Simulation summary

PET-OMAD-S (machine-learned potential) run on indium phosphide (remark: without LO-TO splitting) finished: highest Γ-point phonon frequency = 295 cm^-1; vs measured: highest zone-centre phonon = 306.9 cm⁻¹ (zinc blende (B3), confocal micro-Raman)
PET-OMat-S (machine-learned potential) run on LaZn (space group Pm-3m) finished: volume per atom = 27 Å³/atom; vs measured: volume = 26.37 Å³/atom (diffraction)
HSE06@PBE run on zinc-blende boron phosphide (space group F-43m, #216) finished: calculated E_gap = 2.0 eV; vs measured: band gap = 2.0 eV (300 K)
WC run on vacancy-ordered double perovskite Cs2SnCl6 (space group Fm-3m), +0.5% biaxial strain in the (001) plane finished: calculated E_gap = 2.7 eV; vs measured: unstrained Cs2SnCl6 (Fm-3m): optical gap = 4.66 eV (diffuse reflectance)